With WC, we obtain for Si4C3Sn in #156 a calculated band gap of 0.0 eV. With LDA, we obtain for As2S2Se in #109 a calculated band gap of 1.5 eV. When As2S2Se (amorphous) is measured, the optical gap is 1.79 eV (298 K, glass; edge at 15% transmission, 0.178 cm thick (absorption about 8 cm-1), optical transmission). With r2SCAN, we obtain for InScGa2O6 in #146 a calculated band gap of 3.6 eV. Calculations on the In6AsP2Sb3(10-10) surface in #157 (20.1 Å thick) with r2SCAN+D4 yield a calculated band gap of 0.3 eV. Calculations on B4SbP3 in P-43m with TASK yield a calculated band gap of 1.1 eV. With HSE06, we obtain for a sheet of platinum(IV) sulfide in #164 (2-layer) a calculated band gap of 1.4 eV. Experimentally, PtS2 (1T layered, P-3m1) has a band gap of 1.03 eV (few layers, film, 3.8 nm, 77 K, STS). With PBEsol, we obtain for Y2ScAlO6 in #148 a calculated band gap of 4.4 eV. With PBE0@PBE, we obtain for the baddeleyite-type TaNO(001) surface (5.1 Å thick) a calculated band gap of 4.0 eV. When bulk TaNO (P21/c) is measured, the band gap is 2.4 eV. With PBEsol, we obtain for the Pb4SnSe5(010) surface in #166 (8.6 Å thick) a calculated band gap of 0.8 eV. With PBE, we obtain for the WNbO4(010) surface in #65 (7.0 Å thick) a calculated band gap of 0.0 eV. Calculations on the zinc blende cadmium(II) oxide(110) surface (9.0 Å thick) with HSE06+D3(BJ) yield a calculated band gap of 1.6 eV. In the lab, bulk CdO (Fm-3m) shows an optical gap of 2.5 eV. With HSE06@PBE, we obtain for Hf2SnSiO8 in #25 a calculated band gap of 5.2 eV. With r2SCAN, we obtain for a (001) film of iron(II) disulfide (around 8 Å in thickness) a calculated band gap of 0.9 eV. Calculations on the ordered Cd0.5Zn0.5O(010) surface in #26 (18.2 Å thick) with HSE06@PBE yield a calculated band gap of 1.5 eV. Calculations on ZrTiSi2O8 in #1 with HSE06 yield a calculated band gap of 6.0 eV. Calculations on the FeCoNi(100) surface in #107 (4.9 Å thick) with r2SCAN yield a calculated band gap of 0.0 eV.